Calculated properties

At the PET-OMAD-S (machine-learned potential) level, Rb2K2BeAsP (R3m, No. 160) shows a cell volume per atom of 34.4 Å³/atom. At the r²SCAN level, Sc4As3S (Cmmm, No. 65) (biaxially strained by -2% in the (001) plane) shows a cell volume per atom of 19.3 Å³/atom. At the r²SCAN level, LiAg4Br5 (I4/m, No. 87) shows a cell volume per atom of 23.7 Å³/atom. According to r²SCAN, Ti2MoPd (Fm-3m, No. 225) has a cell volume per atom of 15.4 Å³/atom. At the GGA-PBEsol level, LaLi4Ag2 (I4/mmm) shows a cell volume per atom of 18.5 Å³/atom. According to r²SCAN, TaTi2Mo5 (I4/mmm, No. 139) has a cell volume per atom of 15.9 Å³/atom. At the Stillinger-Weber (force field) level, zinc-blende HgSe (F-43m, No. 216) (uniaxial strain ∥ [111]: -1.5%) shows a cell volume per atom of 28.0 Å³/atom. Measurements on unstrained HgSe (F-43m) find a volume of 27.98 Å³/atom (diffraction). At the HSE level, Ag3PdNi (P2/m) (at 8 GPa) (remark: doubtful) shows a cell volume per atom of 15.1 Å³/atom. According to GGA-PBEsol, CaMg2S3 (P-3m1) has a cell volume per atom of 19.0 Å³/atom. According to HSE, CaRuAl2 (P4/mmm, No. 123) has a cell volume per atom of 18.1 Å³/atom. According to sX-LDA, Be2Hg2Se3Te (R3m, No. 160) has a cell volume per atom of 23.5 Å³/atom. At the rev-vdW-DF2 level, VNiSi (Imma, No. 74) shows a cell volume per atom of 11.8 Å³/atom. According to PET-OMat-S (machine-learned potential), ZrCuGa (F-43m) has a cell volume per atom of 17.9 Å³/atom. At the optB86b-vdW level, L12 Fe3Ga (Pm-3m, No. 221) shows a cell volume per atom of 11.9 Å³/atom. In experiments on it, the volume is 12.67 Å³/atom (diffraction). According to GGA-PBEsol, LaTiBN (P4/nmm, No. 129) has a cell volume per atom of 14.8 Å³/atom. At the GGA-PBEsol level, CsLiTeBr6 (P312, No. 149) shows a cell volume per atom of 37.9 Å³/atom. According to SevenNet-0 (machine-learned potential), SrHgF4 (P4/mmm, No. 123) has a cell volume per atom of 16.0 Å³/atom. According to GGA-PBEsol, BeSnSb2 (I-42d, No. 122) has a cell volume per atom of 27.6 Å³/atom. At the GGA-PBEsol level, AgAu3SnSb (Pmm2, No. 25) shows a cell volume per atom of 20.0 Å³/atom. At the BLYP level, Cs2PtI6 (Fm-3m) shows a cell volume per atom of 49.2 Å³/atom. Experimentally, Cs2PtI6 (Fm-3m) has a volume of 38.59 Å³/atom (diffraction). According to DFT-LDA, BeHg3TeS3 (R3m, No. 160) has a cell volume per atom of 23.4 Å³/atom. At the optPBE-vdW level, Cu2ZnAl2Se5 (Cm) shows a cell volume per atom of 22.9 Å³/atom. At the MACE-MPA-0 (machine-learned potential) level, Rb4NbO4 (C2/m) shows a cell volume per atom of 23.7 Å³/atom. According to r²SCAN, Li2CaI4 (C2/m, No. 12) has a cell volume per atom of 37.0 Å³/atom.